Q: What does SevenNet-l3i5+D3(BJ) (machine-learned potential) give for M'-yttrium tantalate?
A: The E_form is -3.31 eV per atom.
Measurements on YTaO4 (P2/c) find a formation enthalpy of -2067 kJ/mol, or -3.571 eV/atom (M' monoclinic, powder, 298 K, oxide melt solution calorimetry with literature oxide enthalpies).

Task: estimate the DFT-PBE result for a two-dimensional crystal of As₂Se₂S.
Answer: E_form -0.12 eV per atom

Q: What does DFT (LDA) give for HfTiGeSi₃ (C2) (remark: doubtful: it includes the strain energy of another functional's geometry)?
A: The E_form is -0.57 eV per atom.

Q: What does MACE-MPA-0+D3(BJ) (machine-learned potential) give for GaAlO₃ (Cm)?
A: The E_form is -2.65 eV per atom.

Q: What does DFT-PBEsol give for ordered Cd₀.₂₅Zn₀.₇₅O (Cm)?
A: The E_form is -1.33 eV per atom.

Task: estimate the PBE+D3(BJ) result for a sheet of Ti2Te2P (R-3m) (1 layer).
Answer: E_form -0.87 eV per atom

Task: estimate the DFT-PBEsol result for GaVC₂ (P3m1) (remark: doubtful).
Answer: E_form 0.44 eV per atom

Task: estimate the MACE-MPA-0 (machine-learned potential) result for ordered Ga₀.₇₅Al₀.₂₅As (Cm).
Answer: E_form -0.39 eV per atom

Q: What does rev-vdW-DF2 give for AgCu₂Sn (P6̄m2) (remark: doubtful: it includes the strain energy of another functional's geometry)?
A: The E_form is 0.16 eV per atom.

Q: What does AM05 give for Nb3AsP2 (Imm2) (remark: doubtful: it includes the strain energy of another functional's geometry)?
A: The E_form is -0.96 eV per atom.

Q: What does r²SCAN+D3(BJ) give for HfZrS₂Se₂ (Cm)?
A: The E_form is -1.72 eV per atom.

Q: What does MACE-MPA-0 (machine-learned potential) give for Cd₃Ga₂GeO₈ (Cm)?
A: The E_form is -1.52 eV per atom.

Q: What does MACE-MPA-0 (machine-learned potential) give for Na₄MnFeCl₈ (P2/m)?
A: The E_form is -1.52 eV per atom.

Task: estimate the SevenNet-0 (machine-learned potential) result for LaLuRh₆B₄ (P6/mmm).
Answer: E_form -0.71 eV per atom

Q: What does DFT-PBEsol give for InGaAl2PN3 (Pm) (remark: doubtful: it includes the strain energy of another functional's geometry)?
A: The E_form is -0.44 eV per atom.

Q: What does revPBE give for Cd4P6ICl (C2)?
A: The E_form is -0.31 eV per atom.

Q: What does PBE+D3(BJ) give for ordered In₀.₅Ga₀.₅Se (P3̄m1)?
A: The E_form is -0.49 eV per atom.

Task: estimate the DFT (LDA) result for CdZn2O3 (Cmc21).
Answer: E_form -1.45 eV per atom

Task: estimate the DFT-PBEsol result for LuCuAuIn (F4̄3m).
Answer: E_form -0.49 eV per atom

Task: estimate the MACE-MPA-0+D3(BJ) (machine-learned potential) result for ZrTiP₂Cl₂ (Pm).
Answer: E_form -1.07 eV per atom

Task: estimate the DFT-PBEsol result for Al5InAs5P (Cm).
Answer: E_form -0.41 eV per atom

Q: What does MACE-MPA-0 (machine-learned potential) give for Ni₂Cu₃ (Immm)?
A: The E_form is 0.03 eV per atom.

Q: What does DFT-PBE give for Y₂Sc₆AlGaN₁₀ (P1) (remark: doubtful: it includes the strain energy of another functional's geometry)?
A: The E_form is -1.51 eV per atom.

Q: What does DFT-PBE give for ZrSnSi₂O₈ (Cm)?
A: The E_form is -2.52 eV per atom.

Q: What does DFT (LDA) give for InBP₂ (R3m)?
A: The E_form is 0.13 eV per atom.

Q: What does DFT-PBEsol give for In₃Ga₃SbP₅ (P31m)?
A: The E_form is -0.23 eV per atom.

Q: What does DFT-PBE give for W2TaMo (Ama2) (remark: doubtful: it includes the strain energy of another functional's geometry)?
A: The E_form is 0.10 eV per atom.

Task: estimate the revTPSS result for CrWMo₂O₁₂ (P1) (remark: doubtful: it includes the strain energy of another functional's geometry).
Answer: E_form -1.71 eV per atom

Task: estimate the r²SCAN+rVV10 result for Al₂GaAs₃ (Cmc2₁).
Answer: E_form -0.54 eV per atom

Q: What does r²SCAN+D3(BJ) give for a two-dimensional crystal of NaTiWO₄ (P3m1) (1-layer slab)?
A: The E_form is -2.24 eV per atom.

Q: What does DFT-PBEsol give for Pt₁₂GaGeSn₂ (I4/mmm) (remark: doubtful: it includes the strain energy of another functional's geometry)?
A: The E_form is -0.34 eV per atom.

Task: estimate the DFT-PBEsol result for Y₂Sc₆AlInN₁₀ (P1) (remark: doubtful: it includes the strain energy of another functional's geometry).
Answer: E_form -1.65 eV per atom